* WTiO₄ (space group Cmmm): PBE d_max from Ti to its first coordination shell 2.022 angstrom
* rutile germanium dioxide (space group P4₂/mnm): PBEsol static k value 13.9; vs measured: static permittivity = 14.5 (single crystal, in the basal plane, infrared reflectance)
* LaSc₂RuO₆ (space group R3), +6.75% shear strain between [0001] and [1-100]: PET-OMat-S (machine-learned potential) strain-induced change in total energy 8.742 meV atom⁻¹, shearing stress (τ) 3.225 GPa
* RuMg (space group P4/mmm): PBEsol frequency of the lowest Γ-point optical mode (negative values denote imaginary frequencies) 202.5 cm-1
* CdMnSe₂ (space group R3̄m): MACE-MPA-0 (machine-learned potential) bulk modulus 64 GPa
* Pt2Co2GeSi3 (space group Pm), -2.4% biaxial strain in the (001) plane: PBEsol (remark: doubtful) strain-induced change in total energy 17.42 meV atom⁻¹
* AuSi₄ (space group Ccce), at 5 GPa: PBEsol volume per atom 15.3 Å³/atom
* HfZr₃O₈ (space group Pmm2), +1.6% biaxial strain in the (100) plane: PBE length of lattice vector a 3.572 angstrom, b-axis length 7.349 angstrom, c-axis length 5.363 angstrom, ρ_calc 6.844 g/cc, average distance from each atom to its closest neighbor 2.067 angstrom, shortest Hf nearest-neighbour distance 2.056 angstrom
* WVS₄ (space group P6̄m2): LDA (remark: doubtful) formation energy -1.05 eV per atom
* Fe₂Co₂MnO₈ (space group C222₁): PBE+U volume per atom 11.1 Å³/atom
* Pt3NiGe2Si2 (space group Pm), -1.2% uniaxial strain along [001]: vdW-DF-cx density of states within about 0.4 eV of the Fermi energy 0.282 states/eV per atom
* AgAu7 (space group Fm-3m): r2SCAN volume per atom 17.5 Å³/atom
* NbVCN (space group Pmm2): PET-OMat-S (machine-learned potential) volume per atom 10.2 Å³/atom
* Sc₂TaBiN₄ (space group P6̄m2): MS2 (remark: doubtful: it includes the strain energy of another functional's geometry) formation energy -1.07 eV per atom
* W3MoSe8 (space group Pmm2): HSEsol calculated minimum direct band gap 1.525 eV
* HfCoNiSi₂ (space group I4̄m2): PBE (remark: doubtful: it includes the strain energy of another functional's geometry) formation energy -0.73 eV per atom
* Hg₄ZnSe₅ (space group R3m), +0.5% biaxial strain in the (0001) plane: PBEsol length of lattice vector a 4.291 angstrom, c-axis length 52.32 angstrom, ρ_calc 7.540 g/cc, average distance from each atom to its closest neighbor 2.596 angstrom, shortest Zn nearest-neighbour distance 2.442 angstrom, d_max from Zn to its first coordination shell 2.558 angstrom
* V₄CN₃ (space group P3m1), -0.75% uniaxial strain along [11-20]: PBE density of states within about 0.2 eV of the Fermi energy 0.753 states/eV per atom, strain-induced change in total energy 0.199 meV atom⁻¹, applied uniaxial stress (σ > 0 for tension) -0.851 GPa
* BaSrZr₂O₆ (space group P4/mmm), +2% biaxial strain in the (001) plane: HSE06@PBE calculated minimum direct band gap 5.286 eV
* GaAlP2 (space group P3m1), -0.75% uniaxial strain along [11-20]: PBE+D3 CBM effective mass 0.36 m0
* InTaP₂O (space group C2/m), at 12 GPa: PBEsol (remark: doubtful) density of states within about 0.2 eV of the Fermi energy 0.073 states/eV per atom
* Ga₃AlP₄ (space group Amm2), at 6 GPa: HSE06@PBE calculated minimum direct band gap 2.174 eV
* Ge4SSe2Te (space group Pm), +0.75% biaxial strain in the (001) plane: LDA calculated band gap 0.75 eV
* vanadium(III) oxychloride, 2D sheet, +1% biaxial strain in its plane: PBEsol density of states within about 0.2 eV of the Fermi energy 0.776 states/eV per atom, spin polarization around the Fermi energy 99.83 %, max. atomic spin moment ms 1.851 μB, strain-induced change in total energy 1.782 meV atom⁻¹, average in-plane stress (tensile positive) 1.571 N/m